At the r2SCAN meta-GGA level, tetragonal Nb3B2 in P4/mbm, No. 127 shows a zero point swelling of 0.51 % of volume, a volume at 300 K of 12.79 Å³/atom, a density at 300 K of 7.80 g/cm³, a static bulk modulus of 244 GPa, a bulk modulus at 0 K of 240 GPa and a bulk modulus at 300 K of 238 GPa. Measurements on it find a density of 7.95 g/cm³ (tetragonal, theoretical density from lattice). According to r2SCAN meta-GGA, cubic MnIr3 in Pm-3m, No. 221 has a zero point swelling of 0.27 % of volume, a volume at 300 K of 14.04 Å³/atom, a density at 300 K of 18.67 g/cm³, a static bulk modulus of 284 GPa, a bulk modulus at 0 K of 281 GPa and a bulk modulus at 300 K of 274 GPa. At the r2SCAN meta-GGA level, NiPt3Si4 in P21/m shows a zero point swelling of 0.45 % of volume, a volume at 300 K of 14.46 Å³/atom, a density at 300 K of 10.85 g/cm³, a static bulk modulus of 188 GPa, a bulk modulus at 0 K of 184 GPa and a bulk modulus at 300 K of 180 GPa. According to r2SCAN meta-GGA, orthorhombic copper germanium sulphide in Imm2, No. 44 has a zero point swelling of 0.68 % of volume, a volume at 300 K of 18.55 Å³/atom, a density at 300 K of 4.42 g/cm³, a static bulk modulus of 81 GPa, a bulk modulus at 0 K of 79 GPa and a bulk modulus at 300 K of 77 GPa. Measurements on Cu2GeS3 (β, cubic, F-43m) find a density of 4.36 g/cm³ (calculated from X-ray cell). At the r2SCAN meta-GGA level, tetragonal Co3Pt5 in P4/mmm, No. 123 shows a zero point swelling of 0.36 % of volume, a volume at 300 K of 14.00 Å³/atom, a density at 300 K of 17.08 g/cm³, a static bulk modulus of 234 GPa, a bulk modulus at 0 K of 230 GPa and a bulk modulus at 300 K of 222 GPa. At the r2SCAN meta-GGA level, Zr2InN in P63/mmc shows a zero point swelling of 0.45 % of volume, a volume at 300 K of 17.64 Å³/atom, a density at 300 K of 7.33 g/cm³, a static bulk modulus of 142 GPa, a bulk modulus at 0 K of 139 GPa and a bulk modulus at 300 K of 137 GPa. In experiments on it, the density is 7.53 g/cm³ (theoretical density from lattice parameters). At the r2SCAN meta-GGA level, orthorhombic LaPd in Cmcm, No. 63 shows a zero point swelling of 0.25 % of volume, a volume at 300 K of 25.92 Å³/atom, a density at 300 K of 7.86 g/cm³, a static bulk modulus of 70 GPa, a bulk modulus at 0 K of 69 GPa and a bulk modulus at 300 K of 67 GPa. At the r2SCAN meta-GGA level, cubic Mo3Zn2N in P4_132, No. 213 shows a zero point swelling of 0.46 % of volume, a volume at 300 K of 13.06 Å³/atom, a density at 300 K of 9.16 g/cm³, a static bulk modulus of 241 GPa, a bulk modulus at 0 K of 237 GPa and a bulk modulus at 300 K of 232 GPa. At the r2SCAN meta-GGA level, cubic ordered Zr0.125Ti0.875N in Fm-3m, No. 225 shows a zero point swelling of 0.74 % of volume, a volume at 300 K of 9.94 Å³/atom, a density at 300 K of 5.62 g/cm³, a static bulk modulus of 287 GPa, a bulk modulus at 0 K of 280 GPa and a bulk modulus at 300 K of 276 GPa. According to r2SCAN meta-GGA, orthorhombic ZrCoSi in Pnma, No. 62 has a zero point swelling of 0.45 % of volume, a volume at 300 K of 14.90 Å³/atom, a density at 300 K of 6.62 g/cm³, a static bulk modulus of 159 GPa, a bulk modulus at 0 K of 156 GPa and a bulk modulus at 300 K of 153 GPa. At the r2SCAN meta-GGA level, tetragonal Ti2Si in I4/mcm, No. 140 shows a zero point swelling of 0.51 % of volume, a volume at 300 K of 15.56 Å³/atom, a density at 300 K of 4.40 g/cm³, a static bulk modulus of 148 GPa, a bulk modulus at 0 K of 146 GPa and a bulk modulus at 300 K of 144 GPa. According to r2SCAN meta-GGA, cubic CoNi3Si8 in Pm-3m, No. 221 has a zero point swelling of 0.70 % of volume, a volume at 300 K of 12.92 Å³/atom, a density at 300 K of 4.93 g/cm³, a static bulk modulus of 176 GPa, a bulk modulus at 0 K of 170 GPa and a bulk modulus at 300 K of 167 GPa. According to r2SCAN meta-GGA, MAX-phase Ti2GaN has a zero point swelling of 0.62 % of volume, a volume at 300 K of 13.03 Å³/atom, a density at 300 K of 5.72 g/cm³, a static bulk modulus of 171 GPa, a bulk modulus at 0 K of 167 GPa and a bulk modulus at 300 K of 164 GPa. In experiments on it, the density is 5.75 g/cm³ (hexagonal, from lattice parameters) and the bulk modulus is 189 GPa (powder, synchrotron XRD in a diamond anvil cell to 50 GPa). At the r2SCAN meta-GGA level, L12 scandium trialuminide in Pm-3m, No. 221 shows a zero point swelling of 0.73 % of volume, a volume at 300 K of 17.29 Å³/atom, a density at 300 K of 3.02 g/cm³, a static bulk modulus of 94 GPa, a bulk modulus at 0 K of 92 GPa and a bulk modulus at 300 K of 89 GPa. In the lab, it shows a density of 3.032 g/cm³ (X-ray density) and a bulk modulus of 91.5 GPa (L12 ordered cubic, 298 K). According to r2SCAN meta-GGA, famatinite (Cu3SbS4) has a zero point swelling of 0.66 % of volume, a volume at 300 K of 19.62 Å³/atom, a density at 300 K of 4.66 g/cm³, a static bulk modulus of 76 GPa, a bulk modulus at 0 K of 74 GPa and a bulk modulus at 300 K of 72 GPa. Measurements on Cu3SbS4 (I-42m) find a volume of 19.55 Å³/atom (diffraction) and a density of 4.635 g/cm³ (famatinite, 300 K). At the r2SCAN meta-GGA level, tetragonal CaCo2Si2 in I4/mmm, No. 139 shows a zero point swelling of 0.61 % of volume, a volume at 300 K of 14.94 Å³/atom, a density at 300 K of 4.76 g/cm³, a static bulk modulus of 117 GPa, a bulk modulus at 0 K of 113 GPa and a bulk modulus at 300 K of 110 GPa.